First-principles data

formula, symmetry, case, functional, remark, result, lab value
ordered Ta0.25Nb0.75P, "R-3m, no. 166", -, MACE-MPA-0 (machine-learned potential), -, enthalpy of formation -0.6 eV per atom, -
Y2TiSiO7, "Cm, no. 8", -, BLYP+U, doubtful, conduction-band effective mass 3.35 mₑ, -
In-Sn compound In5Sn, "R32, no. 155", -, PBEsol, -, ρ_calc 7.420 g/cc; mean nearest-neighbor separation 3.300 Å; length of lattice vector a 5.749 Å; c-axis lattice parameter 16.25 Å; mean bond length between the In site and its 12 nearest neighbours 3.318 Å, -
GeSi7, Cmm2, at 3 GPa, PBE, -, softest optical mode frequency at q = 0 (negative if unstable) 99.47 cm^-1, -
ilmenite-type ZnSnO3, R-3, "+1.5% biaxial strain in the (0001) plane, other dimensions held", rigid-ion Morse (force field), -, total energy per atom referenced to zero strain 6.095 meV atom⁻¹; ⟨σ_∥⟩ (tension positive) 5.551 GPa, -
NbZr2CN2, Immm, -, revPBE, -, D(E) averaged from about 0.2 eV below to about 0.2 eV above E_F 0.348 states/eV per atom, -
Mn-Co compound MnCo7, "P4/mmm, no. 123", +1.2% biaxial strain in the (001) plane, MEAM (force field), -, volume 11 Å³ per atom, -
CrRu3Si4 (chromium ruthenium silicide), "R3, no. 146", -, r2SCAN, -, D(E) averaged from about 0.2 eV below to about 0.2 eV above E_F 0.309 states/eV per atom; spin polarisation near the Fermi level -64.95 %; highest spin magnetic moment among all atomic sites 1.812 μ_B, -
fcc Co, -, -, PBE, -, volume 11 Å³ per atom, "volume 11.13 Å³/atom (291 K, diffraction)"
Cs3BrI2, "I4/mmm, no. 139", -, r2SCAN, -, volume 56 Å³ per atom, -
ScBi2FeO6 (scandium bismuth iron oxide), "R3, no. 146", +2% biaxial strain in the (0001) plane, LDA, not the ground state; doubtful, directionally averaged hole effective mass (harmonic mean) 3.384 mₑ, -
GaAlNAs, Pmm2, -, LDA, -, D(E) averaged from about 0.2 eV below to about 0.2 eV above E_F 0.157 states/eV per atom; Fermi velocity averaged over the Fermi surface 4.472 10⁵ m/s, -